GaAlN2 (P3m1)
functional: HSE06
calculated electronic band gap: 4.1 eV

WMoS4, sheet, +1.5% biaxial strain in its plane
functional: HSE06
calculated electronic band gap: 2.2 eV

AsGaIn4P4 (Cm), -2% equibiaxial strain in (001)
functional: GGA-PBE
calculated electronic band gap: 0.5 eV

Al2As3Ga (P3m1)
functional: HSE06@PBE
calculated electronic band gap: 1.9 eV

B2CaLi4O6 (Pnnm), +3% biaxial (100) strain at constant perpendicular cell length
functional: HSE06@PBE
calculated electronic band gap: 6.2 eV

B6N3AsP2 (Cm), +1% biaxial strain in the (001) plane
functional: GFN1-xTB (tight binding)
calculated electronic band gap: 1.5 eV

Al2GaLuO6 (R3)
functional: rSCAN
calculated electronic band gap: 4.7 eV

AlLaO6PbTi (P4_2/mmc)
functional: HSE06
calculated electronic band gap: 3.4 eV

GaB2N2P (P3m1), on the lattice of AlB2N2P
functional: GGA-PBE
calculated electronic band gap: 0.8 eV

Cd3MgSe4 (Amm2), -1.5% [100] uniaxial strain
functional: revPBE
calculated electronic band gap: 0.9 eV

GaIn3Li4Se8 (R3m)
functional: GGA-PBEsol
remark: doubtful: the gap is so narrow that the bands may be crossed or inverted
calculated electronic band gap: 0.1 eV

GaInSeTe (R3m), +2.4% equibiaxial strain in (0001)
functional: HSE06@PBE
remark: doubtful: the step to a band edge, which was taken from another method's bands, may not hold here
calculated electronic band gap: 0.0 eV

S3Sb4Te3 (P2/m)
functional: HSE06
remark: doubtful: the k-points may have missed a band edge, or a crossing of bands
calculated electronic band gap: 0.2 eV

cubic strontium hafnium oxide
functional: GW (G0W0 from LDA)
calculated electronic band gap: 5.7 eV
experimental value: band gap = 6.1 eV (cubic perovskite)

LuAlO3 (lutetium orthoaluminate) (R32), in the unit cell of ScAlO3
functional: HSEsol
calculated electronic band gap: 6.4 eV

Cu2GaInTe4 (I-4)
functional: mBJ
calculated electronic band gap: 1.0 eV
experimental value: Cu2GaInTe4 (alloy, I-42d): band gap = 1.27 eV (film, optical absorption)